Simulation summary

## FeNi2Ge3 [Pnma], (031) surface
PBEsol results
work function φ: 4.55 eV

## ZrPdO3 [P-1]
r²SCAN results
D_calc: 6.81 g/cm^3
decomposition energy ΔE_d (compound minus competing phases): 112 meV/atom
E_coh: 6.03 eV/atom

## VCo2O5 [C2/c]
r2SCAN+U results
maximum altermagnetic spin splitting: 0.39 eV
average altermagnetic spin splitting: 0.104 eV
E(lowest non-altermagnetic order) − E(lowest altermagnetic order): 13.7 meV per magnetic atom

## Cr5Co7Ga4 [P-43m], double counting: fixed, kelvin: 600
PBEsol+DMFT at 600 K with a fixed double counting results
proportion of states on the magnetic ions at the poorer edge of the DMFT band gap, defined as 0 if the gap is absent or set by a broad band: 0.00 %

## TaMoO4 [P2/c]
r²SCAN results
formation enthalpy: -2.56 eV/atom

## RuAu2O5 [Pmmm]
r²SCAN results
total magnetic moment per atom: 0.00 Bohr magnetons per atom

## SrCuC [P1]
r²SCAN results
remark: the magnetic order is undecided
largest atom-resolved magnetic moment: 0.06 Bohr magnetons
J_s: 0.01 T
magnitude of the spin polarisation P at the Fermi energy: 1 %

## Ti2CrN3 [Immm]
r²SCAN results
D_calc: 5.65 g/cm^3
decomposition energy ΔE_d (compound minus competing phases): 35 meV/atom
E_coh: 6.08 eV/atom
electronic density of states at the Fermi level N(E_F): 0.34 per eV per atom

## MgCu4O3 [P-42c]
r²SCAN results
formation enthalpy: -0.83 eV/atom

## Sr3Mo2Al3 [Cmcm]
r²SCAN results
D_calc: 3.69 g/cm^3
decomposition energy ΔE_d (compound minus competing phases): 61 meV/atom
E_coh: 3.61 eV/atom
electronic density of states at the Fermi level N(E_F): 0.49 per eV per atom

## In2ZnP2Te [P-3m1]
r2SCAN+rVV10 results
formation enthalpy: -0.32 eV/atom

## Fe2HoGe2 [I4/mmm]
r²SCAN results
remark: 4f moments left out
largest atom-resolved magnetic moment: 2.76 Bohr magnetons
J_s: 0.75 T
magnitude of the spin polarisation P at the Fermi energy: 4 %
E(lowest non-FM order) − E(FM): 34 meV per magnetic atom
experiment: saturation moment per atom 1.94 μB (along c, 2 K, SQUID magnetisation at 55 kOe)